Simulation summary

crystal  symmetry  case  functional  result  experiment
lithium phosphide (Li<sub>3</sub>P)  Fm-3m  -  SevenNet-0 (machine-learned potential)  volume 13.2 Å³ per atom  Li3P (P63/mmc): volume = 14.63 Å³/atom (167 K, diffraction)
Sr<sub>2</sub>TiRuO<sub>6</sub>  I4/m  +2.4% equibiaxial strain in (001)  SevenNet-0 (machine-learned potential)  energy relative to the unstrained cell 9.806 meV/atom; mean in-plane stress, positive in tension 5.197 GPa  -